Calculated properties

Q: What does r2SCAN meta-GGA give for LiTcO4 (Fd-3m)?
A: The calculated E$_{g}$ is 3.64 eV.

Q: What does r2SCAN meta-GGA give for As$_{2}$P$_{2}$S$_{4}$ (C2/c, monoclinic)?
A: The calculated E$_{g}$ is 2.23 eV.

Q: What does r2SCAN meta-GGA give for scandium carbodiimide (R32, rhombohedral)?
A: The calculated E$_{g}$ is 3.21 eV.

Q: What does vdW-DF-cx give for Ge$_{5}$Te$_{4}$I$_{2}$ (P$\bar{3}$m1, trigonal)?
A: The calculated E$_{g}$ is 0.55 eV.

Task: estimate the HSE06 hybrid DFT result for cesium metaarsenite (Pc, monoclinic).
Answer: calculated E$_{g}$ 4.38 eV

Q: What does HSE06 hybrid DFT give for silver antimony selenide (R$\bar{3}$m, rhombohedral)?
A: The calculated E$_{g}$ is 0.27 eV.
When AgSbSe2 (Fm-3m) is measured, the band gap is 0.58 eV (298 K).

Q: What does HSE06 hybrid DFT give for RbTi2O2F5 (Pmm2)?
A: The calculated E$_{g}$ is 5.21 eV.

Q: What does HSE06 hybrid DFT give for K$_{2}$NaInSb$_{2}$ (Cmce, orthorhombic)?
A: The calculated E$_{g}$ is 1.27 eV.

Q: What does r2SCAN meta-GGA give for Na$_{2}$TlBi (Pmmn, orthorhombic)?
A: The calculated E$_{g}$ is 0.45 eV.

Task: estimate the r2SCAN meta-GGA result for CaBeSi (P4/nmm, tetragonal).
Answer: calculated E$_{g}$ 0.00 eV

Task: estimate the HSE06 hybrid DFT result for sodium bisulfide (R3m, rhombohedral).
Answer: calculated E$_{g}$ 4.38 eV

Task: estimate the HSE06+D3 result for CsAgSe (P4/nmm, tetragonal).
Answer: calculated E$_{g}$ 1.78 eV

Task: estimate the HSE06 hybrid DFT result for K$_{2}$GeCl$_{6}$ (P6$_{3}$mc, hexagonal).
Answer: calculated E$_{g}$ 3.54 eV

Task: estimate the DFT (PBE) result for Li$_{8}$Pb$_{5}$ (I4/mmm, tetragonal).
Answer: calculated E$_{g}$ 0.00 eV

Task: estimate the HSE06 hybrid DFT result for Ruddlesden–Popper Cs$_{3}$Cd$_{2}$Cl$_{7}$.
Answer: calculated E$_{g}$ 3.86 eV
When Cs3Cd2Cl7 (Ruddlesden-Popper n=2, I4/mmm) is measured, the optical gap is 4.7 eV (nanostructure, diffuse reflectance UV-vis).

Task: estimate the r2SCAN meta-GGA result for Hg$_{7}$As$_{6}$O$_{18}$ (R32, rhombohedral).
Answer: calculated E$_{g}$ 0.38 eV

Q: What does HSE06 hybrid DFT give for Li$_{6}$BeO$_{4}$ (Pban, orthorhombic)?
A: The calculated E$_{g}$ is 7.20 eV.

Q: What does HSE06 hybrid DFT give for chromium monosulfide (P6$_{3}$/mmc, hexagonal)?
A: The calculated E$_{g}$ is 0.00 eV.

Q: What does HSE06 hybrid DFT give for BiHg2Cl5 (Pmc21)?
A: The calculated E$_{g}$ is 3.30 eV.

Task: estimate the HSE06 hybrid DFT result for KNaAgBi (P4/nmm, tetragonal).
Answer: calculated E$_{g}$ 0.00 eV

Task: estimate the DD-RSH-CAM with spin-orbit coupling result for RbNaP$_{2}$O$_{6}$ (P1, triclinic).
Answer: calculated E$_{g}$ 10.12 eV

Task: estimate the r2SCAN+rVV10 result for Ag$_{2}$Al$_{2}$Te$_{3}$S (C2, monoclinic).
Answer: calculated E$_{g}$ 1.70 eV

Task: estimate the r2SCAN meta-GGA result for Tl2TeCl6 (Fm-3m).
Answer: calculated E$_{g}$ 2.69 eV

Q: What does HSE06 hybrid DFT give for Rb$_{2}$K$_{2}$BeAs$_{2}$ (R$\bar{3}$m, rhombohedral)?
A: The calculated E$_{g}$ is 1.50 eV.

Q: What does HSE06 hybrid DFT give for KCdSb (P4/nmm, tetragonal)?
A: The calculated E$_{g}$ is 0.37 eV.

Q: What does r2SCAN+rVV10 give for NbSb (Cmcm, orthorhombic)?
A: The calculated E$_{g}$ is 0.00 eV.

Q: What does HSE06 hybrid DFT give for Rb3BP2 (C2/c)?
A: The calculated E$_{g}$ is 2.44 eV.

Q: What does r2SCAN meta-GGA give for LiLaSn (F$\bar{4}$3m, cubic)?
A: The calculated E$_{g}$ is 0.75 eV.

Task: estimate the HSE06 hybrid DFT result for Cs$_{2}$RbCl$_{3}$F$_{12}$ (C2/m, monoclinic).
Answer: calculated E$_{g}$ 5.91 eV

Q: What does HSE06+D3 give for AlGeSe (P$\bar{3}$m1, trigonal)?
A: The calculated E$_{g}$ is 1.07 eV.

Q: What does r2SCAN+D4 give for TaNbSe (P4/nmm)?
A: The calculated E$_{g}$ is 0.00 eV.

Task: estimate the HSE06 hybrid DFT result for lithium iodide (P6$_{3}$mc, hexagonal).
Answer: calculated E$_{g}$ 5.47 eV
In experiments on LiI (P63mc), the optical gap is 6.12 eV (film, exciton spectrum).